Calculated properties

Ti3C2Sn MAX phase [P63/mmc] was studied in LDA, where its cell volume per atom equals 12.7 Å³ per atom.
Within r2SCAN, ZnSnSe [P3m1] (at the lattice parameters of HgSnSe) (remark: doubtful) is found to have a mean nearest-neighbor separation of 2.994 Å.
Within TPSS, Co₂IrAl₃ [P4/mmm] is found to have a computed bandgap energy of 0.00 eV.
Within PET-OMat-S (machine-learned potential), Cs₂PbClI₃Br₂ [Fmm2] is found to have a cell volume per atom of 44.2 Å³ per atom.
Within HSE06, GaB₂N₂P [I4̄m2] (ε_biax = -1.5% in the (110) plane) is found to have a computed smallest direct gap of 1.888 eV.
Hf2CrN [Immm] was studied in HSE06 (remark: doubtful: it relaxed to a cell whose proportions differ from the given one's by over 8%), where its min. optical phonon freq. at Γ (imag. as negative) equals 122.6 cm⁻¹.
Within PET-OMat-S (machine-learned potential), NbW₃CN₃ [P3m1] (remark: without LO-TO splitting) is found to have an ω_max(Γ) of 709 cm⁻¹.
SrSi2 [P63mc] (on the lattice of BaSi2) was studied in optB88-vdW, where its DOS within ~0.2 eV of EF equals 0.156 states/eV per atom.
Hf₂Nb₂VN₅ [P3m1] was studied in PET-OMAD-S (machine-learned potential), where its E_f equals -1.40 eV/atom.
Within PBEsol, NaLi5TePo2 [Imm2] is found to have a mh* (harmonic average over directions) of 0.400 m_e, a Voigt–Reuss–Hill shear modulus of 13.96 GPa, a VRH Young's modulus of 34.94 GPa, a frequency of the highest optical mode at Γ in the computed cell of 329.8 cm⁻¹, a mixing enthalpy with respect to Immm Na₆TePo₂ and Immm Li₆TePo₂ of 19.82 meV/atom and a Hill-averaged Poisson ratio of 0.252.
ordered ZnS₀.₅Se₀.₅ [I4̄2d] was studied in PBEsol, where its min. optical phonon freq. at Γ (imag. as negative) equals 75.86 cm⁻¹.
Within r2SCAN, ordered Cs₁.₅Na₁.₅H₂F [Amm2] is found to have an orientationally averaged electronic relative permittivity εr,∞ of 2.646 and a static refractive index n(0) averaged over directions of 1.627.
Within DD-r2SCANH, RbIO3 [R3m] (on the lattice of CsIO3) is found to have a computed smallest direct gap of 6.312 eV. As measured, unstrained RbIO3 (R3m) has a band gap of 4.0 eV (powder).
ScIrCoIn [F4̄3m] was studied in LDA, where its computed bandgap energy equals 0.00 eV.
MgHg₂Zn₃S₆ [P3m1] was studied in MACE-MPA-0+D3(BJ) (machine-learned potential), where its cell volume per atom equals 22.0 Å³ per atom.
Within r2SCAN+SOC, CaPdLiZn [R3m] is found to have an E_f of -0.44 eV/atom.
SrPtO₃ [Cmcm] was studied in LDA (remark: without LO-TO splitting), where its ω_max(Γ) equals 654 cm⁻¹.
NbRuAs [F4̄3m] was studied in LDA, where its E_f equals -0.48 eV/atom.
ScYSe3 [P21/m] (on the lattice of ScBiSe3) was studied in r2SCAN, where its min. optical phonon freq. at Γ (imag. as negative) equals 46.47 cm⁻¹.
PbTiF6 [Fm-3m] was studied in PET-MAD-S 1.6 (machine-learned potential), where its Voigt–Reuss–Hill shear modulus equals 15.38 GPa, its VRH Young's modulus equals 42.03 GPa, its stiffness matrix element C11 equals 129.9 GPa, its stiffness matrix element C12 equals 13.83 GPa, its stiffness matrix element C44 equals 3.43 GPa and its Hill-averaged Poisson ratio equals 0.367.
Ca₂RuNiGe₂ [P4̄m2] was studied in HISS (remark: without LO-TO splitting), where its ω_max(Γ) equals 269 cm⁻¹.
rutile ruthenium dioxide (ε_biax = +3% in the (110) plane) was studied in r2SCAN, where its cell volume per atom equals 10.9 Å³ per atom. In the lab, unstrained RuO2 (P42/mnm) shows a volume of 10.45 Å³/atom (diffraction).
Within HSE06, Ca₂AuO₂Br [R3̄m] (-4.5% biaxial (0001) strain at constant perpendicular cell length) is found to have a computed smallest direct gap of 3.858 eV, an elastic strain energy of 41.11 meV/atom and a ⟨σ∥⟩ (tension positive) of -8.066 GPa.
IrPt₃ [Cmmm] was studied in r2SCAN+SOC, where its cell volume per atom equals 15.0 Å³ per atom.